Simulation summary

Q: What does HSE give for ordered PtIn0.75Al0.25 [I4/mmm]?
A: The cell volume per atom is 16.9 Å³ per atom.

Task: estimate the GGA-PBEsol result for Sr2Pd3AuBi4 [P-4m2].
Answer: lowest Γ-point phonon frequency excluding acoustic modes (imaginary reported as negative) -33.03 cm-1

Q: What does optPBE-vdW give for MnP-type PdSi [Pnma] (at 4.5 GPa)?
A: The cell volume per atom is 14.9 Å³ per atom.
Experimentally, PdSi (Pnma) at ambient pressure has a volume of 14.65 Å³/atom (diffraction).

Q: What does r²SCAN give for ordered In0.5Ga0.5B2 [Immm]?
A: The cell volume per atom is 10.6 Å³ per atom.